First-principles data

## zinc fluoride (No. 122)
a hybrid's calculation of manganese's light (HSE06 ΔSCF on r2SCAN+U's structure, scaled to measurement) results
energy of Mn²⁺'s emission: 2.18 eV

## cesium magnesium iodide (No. 194), ion: Mn2+
a hybrid's calculation of manganese's light (HSE06 ΔSCF on r2SCAN+U's structure, scaled to measurement) results
energy of Mn²⁺'s emission: 1.87 eV